Calculated properties

formula, space group, functional, remark, calculated band gap [eV], measured
PrNHCl, Pnma, HSE06, 4f levels left out, 4.0, -
Mg2HgTe3, Imm2, an optimally tuned hybrid with spin-orbit coupling, -, 2.1, -
SrTiN2, P4/nmm, DD-r²SCANH with spin-orbit coupling, -, 2.1, "band gap 1.63 eV (polycrystal, optical absorption edge)"
NdOCl, P4/nmm, HSE06, 4f levels left out, 6.2, NdOCl (P4/nmm): band gap 4.57 eV (nanostructure)
Bi2CuFeO6, P21/c, r²SCANh, -, 1.0, -
RbK2Ho(PO4)2, P-3m1, HSE06, 4f levels left out, 6.8, -
CrAsS3, C2/m, HSE06, -, 1.1, -
BaTi2O5, C2, HSE06, -, 3.6, "band gap 3.4 eV (single crystal, optical absorption edge)"